First-principles data

According to r2SCAN meta-GGA, ErCu₄Au (F-43m, No. 216) has an atomic volume of 14.4 A^3/atom.
According to r2SCAN meta-GGA, Mn₂Fe₃Zn (P4/mmm, No. 123) has an atomic volume of 12.9 A^3/atom.
According to r2SCAN+rVV10, HfSe₂S (P2₁/m, No. 11) has an atomic volume of 22.3 A^3/atom.
At the r2SCAN+rVV10 level, CsRbKSnBS₅ (P-1, No. 2) shows an atomic volume of 28.8 A^3/atom.
At the r2SCAN meta-GGA level, Ag₃Mg₂AsO₆ (C2/m, No. 12) shows an atomic volume of 12.0 A^3/atom.
According to r2SCAN meta-GGA, InMo₃O₆ (P-1, No. 2) has an atomic volume of 14.4 A^3/atom.
According to DFT-LDA, TaPd2 (Immm) has an atomic volume of 14.9 A^3/atom. Measurements on it find a volume of 15.36 Å³/atom (diffraction).
At the r2SCAN meta-GGA level, Ba2SrO2(O2) (P4/nmm) shows an atomic volume of 18.2 A^3/atom.